formula & space group & case & functional & workfunction [eV] & lab value \\
\hline
Hf$_{3}$CN(1 1 1) & C2/m & - & DFT (r2SCAN) & 3.25 & - \\
Zr$_{3}$RuC(1 1 1) & P4/mmm & - & DFT-PBEsol & 3.53 & - \\
BaIr2Si2 & P21/c & (001) surface & DFT (r2SCAN) & 2.73 & - \\
LiFe$_{2}$Rh$_{2}$IrO$_{8}$(1 0 0) & P4$_{3}$2$_{1}$2 & - & r²SCAN+U & 4.86 & - \\
In$_{2}$S(0001) & P-3m1 & - & DFT (r2SCAN) & 3.73 & - \\
CoNi$_{8}$(1 1 0) & I4/mmm & - & DFT (r2SCAN) & 4.89 & - \\
MgTaN2 & I41/amd & (001) surface & DFT (r2SCAN) & 2.63 & - \\
hcp Co(10-11) & - & - & DFT (r2SCAN) & 4.76 & Co (P63/mmc): work function 5 eV (UPS) \\
Mo(3 2 1) & - & - & DFT (r2SCAN) & 4.24 & work function 4.14 eV ((321) face, relative to emitter average, field emission) \\
Lu$_{2}$Sc$_{2}$SiBiTe$_{2}$(01-18) & R-3m & - & DFT (r2SCAN) & 3.48 & - \\
Nd3Bi2O2 & I4/mmm & (101) surface & r²SCAN+rVV10 & 3.00 & - \\
LiRh$_{2}$Ga$_{3}$(10-10) & P-3m1 & - & DFT-PBEsol & 3.54 & - \\
Mn$_{3}$Ni$_{2}$Zn(1 1 -2) & C2/m & - & DFT (r2SCAN) & 4.61 & - \\
Ca$_{2}$MgPd$_{3}$(10-11) & R-3m & - & DFT (r2SCAN) & 2.94 & - \\
anti-rutile Ti$_{2}$N(1 0 1) & - & - & DFT (r2SCAN) & 3.03 & - \\
3R-LiTiS$_{2}$(10-11) & R-3m & - & DFT (r2SCAN) & 3.92 & - \\
Ca$_{5}$Sm$_{2}$Rh(4 0 -1) & C2/m & - & DFT-PBEsol & 2.90 & - \\
Cs2RbO & P-3m1 & (01-12) surface & r²SCAN+rVV10 & 2.14 & - \\
A15 Mo$_{3}$Ge(3 1 0) & - & - & DFT (r2SCAN) & 4.35 & - \\
Mg$_{2}$CoGaGe$_{2}$(1 1 1) & P-4m2 & no spin & DFT (r2SCAN) & 4.16 & - \\
WRu$_{3}$(20-21) & P6$_{3}$/mmc & - & DFT (r2SCAN) & 4.83 & - \\
Cu$_{3}$Sn$_{2}$Sb(10-13) & P6$_{3}$/mmc & - & r²SCAN+rVV10 & 4.45 & - \\
ScNbB$_{4}$(1 0 2) & Immm & - & DFT (r2SCAN) & 4.07 & - \\
YCrB$_{4}$(0 1 0) & Pbam & - & r²SCAN+rVV10 & 4.28 & - \\
MoRuP$_{2}$(10-12) & P6$_{3}$/mmc & - & DFT (r2SCAN) & 4.85 & - \\
VO2 & I-4m2 & (100) surface & DFT (r2SCAN) & 5.63 & VO2 (P21/c): work function 4.81 eV \\
In$_{4}$Se(3 2 1) & I4/m & - & r²SCAN+rVV10 & 4.14 & - \\
Mo$_{2}$B(3 3 2) & I4/m & - & DFT (r2SCAN) & 4.51 & - \\
Zr$_{6}$Os$_{2}$Ir(1 0 9) & I4/mmm & - & DFT (r2SCAN) & 4.17 & - \\
SrCaIn4Sb2As2 & P-3m1 & (10-10) surface & r²SCAN+rVV10 & 3.69 & - \\
TiAuTl(2 1 0) & F-43m & - & DFT (r2SCAN) & 4.10 & - \\
PrRu₄B₄ & P4₂/n, No. 86 & (130) facet & DFT (r2SCAN) & 4.49 & - \\